## Pd2TeSeO6 (No. 8)
QSGW results
calculated electronic band gap: 3.34 eV

## Ca2NbIrO6 (No. 225)
hybrid DFT (HSE06) results
remark: doubtful
hole effective mass m_h* harmonically averaged over directions: 1.398 mₑ

## La6PAs5 (No. 12)
PET-MAD-S 1.6 (machine-learned potential) results
softest optical mode frequency at q = 0 (negative if unstable): 90.86 cm-1

## C12H12CrO6 (No. 146), under an applied pressure of 1 GPa
PET-OMAD-S+D3(BJ) (machine-learned potential) results
remark: without LO-TO splitting
top zone-centre optical mode: 3109 cm-1

## LiCoN (Pmn21), +3% biaxial strain in the (010) plane
PBEsol+DMFT results
largest paramagnetic-state d-shell local moment at long times: 0.292 μB
max. d-shell μ_inst: 1.602 μB
quasi-particle mass in units of the bare band mass: 1.504

## VMoFe (No. 129)
DFT (PBEsol) results
volume: 13.0 Å^3/atom

## CoNi12Au3 (P4/mmm)
vdW-DF2 results
electronic density of states near the Fermi level (within about 0.4 eV): 1.643 states/eV per atom
degree of spin polarisation around E_F: -59.67 %
largest on-site spin moment: 1.812 μB

## Pt5ZnAl2 (No. 65)
hybrid DFT (HSE06) results
electronic density of states near the Fermi level (within about 0.2 eV): 0.122 states/eV per atom

## TiMnCoGa (No. 216), under biaxial strain of -0.8% in the (001) plane
PBEsol+SOC results
net magnetic moment μ: 0.23 μB per atom

## Co4CuIn3 (No. 156)
DFT (r2SCAN) results
net magnetic moment μ: 0.85 μB per atom

## TiRhCoGe (R3m), -1.6% biaxial strain in the (0001) plane
DFT (PBEsol) results
a: 4.140 angstrom
cell parameter along the c axis: 10.42 angstrom
theoretical density: 9.098 g/cm^3
⟨d_NN⟩: 2.539 angstrom
smallest first-neighbour distance of cobalt: 2.536 angstrom
d_max from Co to its first coordination shell: 2.625 angstrom

## NiAs-type NbS (P63/mmc)
DFT (LDA) results
electronic density of states near the Fermi level (within about 0.2 eV): 0.648 states/eV per atom
mean carrier speed at the Fermi energy: 5.450 10⁵ m/s

## AuO (P21/c)
LAK results
calculated electronic band gap: 0.36 eV

## Ag3Cu2NiSn2 (No. 160)
DFT (LDA) results
electronic density of states near the Fermi level (within about 0.2 eV): 0.324 states/eV per atom

## C12H10Br2ZnN2O4 (No. 2), at the lattice parameters of C12H10Cl2ZnN2O4
r²SCAN+D3(BJ) results
calculated electronic band gap: 1.95 eV

## Zr4NbC4 (No. 87)
LDA (VWN) results
electronic density of states near the Fermi level (within about 0.2 eV): 0.474 states/eV per atom

## VAu2 (No. 63)
DFT (PBEsol) results
net magnetic moment μ: 0.00 μB per atom

## Na2MnSiSe4 (P-4), +1% biaxial strain in the (100) plane, other dimensions held
GW (G0W0@r²SCAN) results
calculated electronic band gap: 3.14 eV

## CsAuF4 (No. 123)
SevenNet-0 (machine-learned potential) results
volume: 21.3 Å^3/atom

## AlSiO3 (No. 162), under biaxial strain of +1% in the (0001) plane
QSGW results
calculated smallest direct gap: 9.308 eV

## ferberite (FeWO4) (No. 13), (001)-plane biaxial strain: +2.25%, cell clamped out of plane
optB88-vdW results
net magnetic moment μ: 0.67 μB per atom

## Y2CuAl (P4/mmm)
DFT (PBEsol) results
electronic density of states near the Fermi level (within about 0.2 eV): 0.704 states/eV per atom
mean carrier speed at the Fermi energy: 3.257 10⁵ m/s
G_VRH: 39.06 GPa
VRH Young's modulus: 99.16 GPa
second-order elastic constant C11: 107.9 GPa
second-order elastic constant C12: 46.35 GPa

## Hf2Sn2S5Se3 (No. 6)
HSE06+D3 results
calculated electronic band gap: 0.67 eV

## PuIn2 (No. 65), under biaxial strain of +0.75% in the (100) plane
HSEsol results
remark: not the ground state
net magnetic moment μ: 0.00 μB per atom

## NbS3-I (P-1), +3% shear strain between [100] and [010]
HSE06+D3 results
calculated electronic band gap: 1.18 eV
expt.: unstrained NbS3 (P-1): band gap = 1.0 eV (photoconduction edge)

## Cs2PbF2Br4 (No. 12)
DFT (LDA) results
calculated electronic band gap: 1.23 eV

## Hf2MnSe3S3 (No. 8)
DFT (LDA) results
largest on-site spin moment: 3.097 μB

## In2GeS5 (No. 1)
PBEsol+D3 results
hole effective mass m_h* harmonically averaged over directions: 0.853 mₑ

## CuGeF6 (No. 147)
DFT (PBEsol) results
remark: doubtful
calculated electronic band gap: 0.00 eV

## Mg4Sn3S7 (No. 44)
PBE0 results
calculated smallest direct gap: 1.708 eV

## ZrSnS2Se2 (No. 156), under biaxial strain of -1.2% in the (0001) plane
GLLB-SC results
hole effective mass m_h* harmonically averaged over directions: 0.377 mₑ

## TiCu3 (Pm-3m)
SCAN results
remark: doubtful: the cell isn't fully relaxed
volume: 12.9 Å^3/atom